First-principles data

formula; space group; case; functional; result; observed
tetragonal Zn2STe; P-4m2; -2% (001) biaxial strain; HSE06@PBE; theoretical band gap 1.67 eV; unstrained ZnS0.5Te0.5 (alloy): band gap = 2.36 eV
trigonal Sn3Ge4C; P3m1; -2.25% (10-10) biaxial strain, out-of-plane dimension fixed; PBE; "mean distance to the nearest neighbour 2.382 Å; shortest distance from Ge to its first shell of neighbours 2.018 Å; longest distance from Ge to its first shell of neighbours 2.637 Å"; -
cubic Ru4Cu3CaO12; Im-3; -; PBE; "lattice constant a 7.471 Å; density 6.586 g/cm³; mean distance to the nearest neighbour 1.988 Å"; a = 7.43 Å (cubic A-site ordered quadruple perovskite)
hexagonal Al7Ni; P-6m2; +2.25% (0001) biaxial strain; PET-OMat-S (machine-learned potential); volume 15.8 Å³ per atom; -